DFT results

- Bi12SiO20 (I23): revPBE+D3 theoretical E_g 2.48 eV; vs experimental value: band gap 3.25 eV (sillenite, single crystal)
- TlTiO(PO4) (Pna21): GGA-PBEsol theoretical E_g 2.74 eV
- CsLaP4O12 (P21, No. 4), structure from r2SCAN relaxation: HSE06 theoretical E_g 7.18 eV
- BaCuTeF (P4/nmm, No. 129): B3LYP theoretical E_g 2.53 eV; vs experimental value: band gap 2.3 eV
- Na7Co2O6 (C2/c), on the r2SCAN structure: HISS theoretical E_g 1.89 eV
- Cs3Sb2Br9 (P-3m1), on the r2SCAN+rVV10 structure: G₀W₀@r²SCAN theoretical E_g 3.20 eV; vs experimental value: optical gap 2.52 eV (powder, absorption edge)
- rutile MnF2 (P42/mnm): PBE0 theoretical E_g 5.57 eV; vs experimental value: band gap 9.0 eV (rutile)
- KSb5S8 (Pc, No. 7): r²SCAN0 theoretical E_g 3.17 eV; vs experimental value: optical gap 1.82 eV (crystalline)
- chalcopyrite AgInSe2 (I-42d), on the r2SCAN+rVV10 structure: r²SCAN0 theoretical E_g 1.79 eV; vs experimental value: band gap 1.2 eV
- RbPb2Br5 (I4/mcm, No. 140): r²SCAN+D3 theoretical E_g 3.38 eV; vs experimental value: optical gap 3.36 eV (tetragonal (NH4)Pb2Br5 type, powder, 300 K, diffuse reflectance UV-Vis)
- BaLa2In2S7 (Pbam, No. 55), structure from r2SCAN relaxation: B3LYP theoretical E_g 2.59 eV
- Ga2Sn2S5 (Pna21, No. 33), structure from r2SCAN relaxation: an optimally tuned hybrid with spin-orbit coupling theoretical E_g 2.53 eV; vs experimental value: Ga2Sn2S5 (orthorhombic): band gap 2.02 eV
- pyrite-type PtSb2 (Pa-3, No. 205), structure from r2SCAN relaxation: HSE06 theoretical E_g 0.00 eV; vs experimental value: band gap 0.11 eV (pyrite, little temperature dependence up to room temperature)
- zabuyelite (Li2CO3) (C2/c, No. 15): rVV10 theoretical E_g 4.97 eV; vs experimental value: optical gap 7.5 eV (roughly, between 7.1 and 7.6 eV by the onset's assumed shape, at 295 K, by reflection electron energy loss spectroscopy)
- CuFeS2 (I-42d), on the r2SCAN structure: LC-ωPBE theoretical E_g 6.12 eV; vs experimental value: band gap 0.53 eV (chalcopyrite)
- cubic ZrO2 (Fm-3m): HSE06 theoretical E_g 5.02 eV; vs experimental value: band gap 5.8 eV (cubic fluorite, indirect)
- layered perovskite Sr2RuO4 (I4/mmm): HSE06+D3 theoretical E_g 1.53 eV
- Ba3GeS5 (Pnma, No. 62), lattice parameters and atomic positions from r2SCAN+rVV10: G₀W₀@PBE theoretical E_g 3.58 eV; vs experimental value: band gap 3.0 eV (orthorhombic, single crystal)
- NaIn(TeO3)2 (Pbca, No. 61), structure from r2SCAN relaxation: an optimally tuned hybrid with spin-orbit coupling theoretical E_g 5.08 eV
- stannite Cu2ZnGeSe4 (I-42m): r²SCAN+D4 theoretical E_g 0.13 eV; vs experimental value: Cu2ZnGeSe4 (I-4): band gap 1.38 eV (powder, diffuse reflectance)
- NdScO3 (Pnma, No. 62): r²SCANh (remark: 4f levels left out) theoretical E_g 5.88 eV; vs experimental value: NdScO3 (Pnma): optical gap 5.52 eV (extrapolated as a direct edge, at an unstated temperature, by spectroscopic ellipsometry, on a film)
- fluorite-type HgF2: r²SCAN+D3 theoretical E_g 1.50 eV
- PbVO3Cl (Pnma, No. 62), lattice parameters and atomic positions from r2SCAN+rVV10: DD-r²SCANH with spin-orbit coupling theoretical E_g 3.65 eV; vs experimental value: band gap 2.25 eV (powder, diffuse reflectance)
- TbInO3 (P63cm): B3LYP (remark: 4f levels left out) theoretical E_g 3.78 eV
- rock-salt RbI (Fm-3m, No. 225), lattice parameters and atomic positions from r2SCAN+rVV10: HLE17 theoretical E_g 5.39 eV; vs experimental value: band gap 6.1 eV (rocksalt)
- La4FeSb2Se10 (Pbcm), on the r2SCAN+rVV10 structure: B3LYP theoretical E_g 2.07 eV
- ZnSnSb2 (I-42d, No. 122): HSEsol theoretical E_g 0.59 eV; vs experimental value: band gap 0.4 eV (chalcopyrite)
- kyawthuite (BiSbO4): HSEsol theoretical E_g 4.42 eV
- rock-salt BaSe: HSEsol theoretical E_g 2.67 eV; vs experimental value: band gap 3.7 eV
- Pd3P2S8 (P-3m1, No. 164): r²SCAN0 theoretical E_g 3.56 eV; vs experimental value: optical gap 2.0 eV (roughly, at 300 K, from a Tauc plot of transmittance, on an exfoliated single crystal)
- KB3O5 (P21/c, No. 14): SCAN theoretical E_g 5.86 eV
- PbCrO4 (P21/c, No. 14), structure from r2SCAN relaxation: HSE06 theoretical E_g 2.85 eV; vs experimental value: band gap 2.3 eV (monazite, monoclinic P21/n, optical absorption)